HSE12 run on YZrSb2 (#12) finished: volume = 26.7 Å³ per atom
PET-OMat-S (machine-learned potential) run on MgPd3Ag2 (#164) finished: volume = 16.4 Å³ per atom
HSE06 run on Ag3Co3SeS5 (#8) finished: volume = 17.7 Å³ per atom
BEEF-vdW run on W2Al2S5O3 (#1) finished: volume = 16.2 Å³ per atom
PBEsol run on La2HfZrGe2 (#71) finished: volume = 24.2 Å³ per atom
BEEF-vdW run on YAu2Si2 (#139) finished: volume = 18.8 Å³ per atom
LDA run on HfAuGa (#187) (remark: doubtful: the cell's symmetry or starting geometry may have kept it from a lower structure) finished: volume = 17.0 Å³ per atom
HSE06 run on ReVB2 (#38) finished: volume = 9.3 Å³ per atom
PET-OMAD-S (machine-learned potential) run on Li2HgSiSe4 (#121) finished: volume = 23.5 Å³ per atom
SCAN run on inverse perovskite Sr3NSb finished: volume = 27.9 Å³ per atom
PBEsol run on SnPbGe2Si8 (P1), -1.2% biaxial strain in the (010) plane finished: volume = 22.4 Å³ per atom
PBEsol run on Sc3InN4 (Pm-3m) finished: volume = 11.5 Å³ per atom
MACE-MPA-0 (machine-learned potential) run on BiSbO4 (#88) finished: volume = 14.0 Å³ per atom; vs expt.: BiSbO4 (C2/c): volume 12.86 Å³/atom (293 K, diffraction)
r²SCAN run on K2TeO4 (#139) finished: volume = 14.9 Å³ per atom; vs expt.: K2TeO4 (Pnma): volume 18.52 Å³/atom (diffraction)
rVV10 run on InSBr (#31) finished: volume = 29.5 Å³ per atom
PBEsol run on MgHg2Te3 (#8) finished: volume = 34.1 Å³ per atom